Computed values

Experimentally, CrNiP (Pnma) has a net moment of 0.272 μB/atom (with 9.7% by weight of a second CrNiP phase, at 4.2 K, from an Arrott plot of magnetisation, on a polycrystal). DFT-r2SCAN gives orthorhombic CrNiP (Pnma, #62) a net magnetization of 1.00 Bohr magnetons per atom.
DFT-r2SCAN predicts that Ti4PbC3 (R-3m) has a net magnetization of 0.00 Bohr magnetons per atom.
r2SCAN+U predicts that orthorhombic Cs2CoSiO4 (Cmc21, #36) has a net magnetization of 0.00 Bohr magnetons per atom.
DFT-r2SCAN gives LiCa2Ge2 (C2/m) a net magnetization of 0.00 Bohr magnetons per atom.
DFT-r2SCAN gives orthorhombic Fe3GaAl2 (Pmmm, #47) a net magnetization of 0.00 Bohr magnetons per atom.
DFT-r2SCAN predicts that hexagonal ScMgIn (P63/mmc, #194) has a net magnetization of 0.00 Bohr magnetons per atom.
r2SCAN+rVV10 predicts that orthorhombic K2CuAs (Cmcm, #63) has a net magnetization of 0.00 Bohr magnetons per atom.
DFT-r2SCAN predicts that LiBaN (Pnma) has a net magnetization of 0.00 Bohr magnetons per atom.